Crystal	Symmetry	Theory	Remark	Result	experiment
AgSc2SiN4	P-6m2	DFT-PBEsol	-	density 4.785 g/cm³; mean distance to the nearest neighbour 1.961 Å; lattice constant a 3.536 Å; lattice constant c 9.036 Å; mean distance from the Si site to its 5 nearest neighbours 1.943 Å	-
Ag5FCl4	I4/mmm	DFT-PBEsol	-	density 5.696 g/cm³; mean distance to the nearest neighbour 2.510 Å; lattice constant a 8.863 Å; lattice constant c 5.197 Å; mean distance from the Cl site to its 5 nearest neighbours 2.650 Å	-
Sc4C3	R-3m	DFT-PBEsol	-	density 3.272 g/cm³; mean distance to the nearest neighbour 2.177 Å; lattice constant a 3.729 Å; lattice constant c 27.29 Å; mean distance from the Sc site to its 4 nearest neighbours 2.284 Å	-
ordered In0.5Ga0.25Al0.25Sb	Pmm2	DFT-PBE	-	density 5.079 g/cm³; mean distance to the nearest neighbour 2.753 Å	-
NbReS2Te2	P-6m2	PBE+D3(BJ)	-	density 8.347 g/cm³; mean distance to the nearest neighbour 2.587 Å; lattice constant a 3.336 Å; lattice constant c 12.36 Å; mean distance from the Nb site to its 6 nearest neighbours 2.472 Å	-
GaYGe	P-62m	DFT-PBEsol	-	density 6.389 g/cm³; mean distance to the nearest neighbour 2.644 Å; lattice constant a 7.157 Å; lattice constant c 4.064 Å; mean distance from the Ge site to its 4 nearest neighbours 2.728 Å	-
MoZrO4F2	Pmmm	DFT-PBE	-	density 3.724 g/cm³; mean distance to the nearest neighbour 1.932 Å; lattice constant a 3.908 Å; lattice constant b 4.153 Å; lattice constant c 7.943 Å; mean distance from the Mo site to its 6 nearest neighbours 1.948 Å	-
Sr3BPO3	P63/mmc	DFT-PBEsol	-	density 3.928 g/cm³; mean distance to the nearest neighbour 2.035 Å; lattice constant a 5.232 Å; lattice constant c 12.58 Å; mean distance from the Sr site to its first shell of neighbours 2.558 Å	a = 5.259, c = 12.706 Å (diffraction)
ZnGeN2	P-6m2	r2SCAN+D3(BJ)	-	density 5.482 g/cm³; mean distance to the nearest neighbour 1.861 Å; lattice constant a 3.223 Å; lattice constant c 5.592 Å; mean distance from the Ge site to its 3 nearest neighbours 1.861 Å	-
Zr5SiSn3	P6_3/mcm	DFT-r2SCAN	-	density 7.282 g/cm³; mean distance to the nearest neighbour 2.847 Å; lattice constant a 8.677 Å; lattice constant c 5.878 Å; mean distance from the Si site to its 8 nearest neighbours 2.742 Å	-
AuCu3-type Ga3Lu	-	DFT-r2SCAN	-	density 8.796 g/cm³; mean distance to the nearest neighbour 2.949 Å; lattice constant a 4.170 Å; mean distance from the Lu site to its 12 nearest neighbours 2.949 Å	a = 4.19 Å (Cu3Au type)
L10 PdMn	P4/mmm	DFT-PBE	not the ground state	density 8.826 g/cm³; mean distance to the nearest neighbour 2.711 Å; lattice constant a 2.992 Å; lattice constant c 3.391 Å; mean distance from the Mn site to its 12 nearest neighbours 2.805 Å	a = 2.877, c = 3.585 Å (diffraction)